DFT results

antiperovskite InLa3O in Pm-3m, No. 221, under an applied pressure of 1 GPa by DFT-PBEsol → V/N 24.8 A^3/atom
Li2MgBrCl3 in Amm2 by hybrid DFT (HSE06) → V/N 20.6 A^3/atom
As3In7N3Sb in Imm2, No. 44 by HSEsol → V/N 22.1 A^3/atom
PbSe6Sn2Ta3 in P-62m, No. 189 by MS-PBEl → V/N 24.0 A^3/atom
CdSb2 in P-3m1, No. 164 by PET-MAD-S 1.6 (machine-learned potential) → V/N 28.0 A^3/atom
Au2BaSn2 in I4/mmm, No. 139 by HSE12s → V/N 26.6 A^3/atom; vs experiment: Au2BaSn2 (P4/nmm): volume 25.76 Å³/atom (273 K, diffraction)
TaHf2MoCo2 in Fmm2 by SevenNet-l3i5 (machine-learned potential) → V/N 16.1 A^3/atom
ThCr2Si2-type BaRu2As2 in I4/mmm by r2SCAN+rVV10 → V/N 21.2 A^3/atom
Ag2SSe3Y2 in Cm, No. 8, under an applied pressure of 8 GPa by mBEEF → V/N 22.4 A^3/atom
AsBiLa3Sb in C2/c, No. 15, under an applied pressure of 2 GPa by PET-MAD-S 1.6 (machine-learned potential) → V/N 32.3 A^3/atom
GaIn2P3 in I-4m2, No. 119, under biaxial strain of -2.25% in the (001) plane by DFT (r2SCAN) → V/N 23.3 A^3/atom
MgC2 (magnesium acetylide) in P4_2/mnm, No. 136 by PET-OMat-S (machine-learned potential) → V/N 12.9 A^3/atom
NbO6Ta2W in R3, No. 146 by PET-OMAD-S (machine-learned potential) → V/N 11.1 A^3/atom
NbO4P in Cmcm, No. 63 by DFT-PBEsol → V/N 16.0 A^3/atom
AlCd2In3Y6 in I4mm, No. 107 by r2SCAN+SOC → V/N 25.8 A^3/atom
CoInSi in P2_1/m, No. 11, under biaxial strain of +3% in the (010) plane by r2SCAN+rVV10 → V/N 15.7 A^3/atom